First-principles data

In2CdTe2 (P21/m) by PET-OMat-S (machine-learned potential) → volume 32 Å³ per atom
TaMg2N3 (C2/c), +1.5% uniaxial strain parallel to [010] by HSE06 hybrid DFT → volume 12 Å³ per atom
L12 Co3Ti (Pm-3m) by r2SCAN meta-GGA (remark: doubtful) → volume 12 Å³ per atom; vs measured: volume = 11.80 Å³/atom (diffraction)
Be4Mg2SeTe5 (Cm), at 1 GPa by DFT (PBEsol) → volume 24 Å³ per atom
TaTiO4 (I-4m2), +1.6% (001) biaxial strain by DFT (PBEsol) → volume 12 Å³ per atom
C16H8N2 (P-1), at 3 GPa by PET-OMat-S+D3(BJ) (machine-learned potential) → volume 9 Å³ per atom; vs measured: C16H8N2 (P-1) at ambient pressure: volume = 10.38 Å³/atom (103 K, diffraction)
Sb2S2Se (R3m) by DFT-LDA → volume 23 Å³ per atom
PdNa2Br6 (R-3) by rev-vdW-DF2 → volume 27 Å³ per atom